First-principles data

At the r2SCAN level, Ba4 Ca3 Sb4 Sc1 [I4̄2m] shows a V/N of 36.1 Å³/atom. When unstrained In1 O4 V1 (Cmcm) is measured, the volume is 13.53 Å³/atom (diffraction). According to LDA, In1 O4 V1 [Cmcm] (under uniaxial strain of -0.8% in the [100] direction) has a V/N of 13.2 Å³/atom. At the GFN1-xTB (tight binding) level, N3 Ti4 [Cmmm] (under uniaxial strain of -2.25% in the [010] direction) shows a V/N of 10.4 Å³/atom. In experiments on Fe1 Si2 (P4/mmm), the volume is 12.88 Å³/atom (diffraction). According to PBEsol, Fe1 Si2 [Fm3̄m] has a V/N of 12.7 Å³/atom. At the TM level, Ag1 Ga2 Pd1 Ti2 [P6̄m2] shows a V/N of 15.5 Å³/atom. At the PBEsol level, Fr4 Sb2 Zn1 [R3̄m] shows a V/N of 52.4 Å³/atom. At the WC level, ordered Ge₀.₅Si₀.₅O₂ [Cmmm] ((010) in-plane biaxial strain of +1.6%) shows a V/N of 8.9 Å³/atom. At the PET-OMAD-S+D3(BJ) (machine-learned potential) level, W4SeS3Te4 [Cm] shows a V/N of 20.5 Å³/atom. At the HSE06 level, ordered Zn₀.₅Cd₀.₅S [P4/mmm] shows a V/N of 18.5 Å³/atom. Experiment gives unstrained Ca3WO6 (P21/c) a volume of 12.91 Å³/atom (diffraction). According to r²SCAN+D3(BJ)-ATM, Ca3WO6 [P21/c] (-1.2% biaxial strain in the (100) plane) has a V/N of 12.6 Å³/atom. According to r²SCAN+D3(BJ)-ATM, S1 Te2 Zr1 [P2₁/m] has a V/N of 26.9 Å³/atom. Measurements on MgSiO3 (Pnma) find a volume of 8.13 Å³/atom (diffraction). According to rigid-ion Morse (force field), MgSiO₃ perovskite has a V/N of 8.7 Å³/atom. At the PET-OMAD-S (machine-learned potential) level, As1 I1 Sr2 [R3̄m] shows a V/N of 34.6 Å³/atom. At the PBEsol level, Ta1 W2 [Cmmm] shows a V/N of 16.2 Å³/atom. At the PET-OMAD-S (machine-learned potential) level, Au1 Cs1 K1 P1 [P2₁/m] (under an applied pressure of 4 GPa) shows a V/N of 26.4 Å³/atom. At the PBEsol level, Br1 H4 I1 Li2 O2 [Pmm2] (under uniaxial strain of -1% in the [001] direction) shows a V/N of 13.6 Å³/atom. In the lab, MnO (Fm-3m) shows a volume of 11.02 Å³/atom (diffraction). At the r2SCAN level, zinc-blende MnO shows a V/N of 13.6 Å³/atom. According to PET-MAD-S 1.6 (machine-learned potential), beta-Al2TiO5 [Cmcm] (-0.75% biaxial strain in the (100) plane) has a V/N of 10.0 Å³/atom. According to PET-OMat-S (machine-learned potential), Co1 Fe2 Ni5 [P2/m] has a V/N of 11.0 Å³/atom. At the r²SCAN+rVV10 level, Al5 Mo1 Pt1 Ti1 [Pmm2] shows a V/N of 15.0 Å³/atom. At the HSE06 level, Al4 Sc1 Zr1 [F4̄3m] shows a V/N of 17.8 Å³/atom. At the r²SCAN+D3(BJ) level, Ba2CdSbO6 [Fm-3m] shows a V/N of 14.7 Å³/atom. At the HSE06 level, Mo6AlSi [Pm-3] shows a V/N of 14.6 Å³/atom. According to r2SCAN, Ag3 Na1 S4 Zr1 [P4̄3m] has a V/N of 25.4 Å³/atom.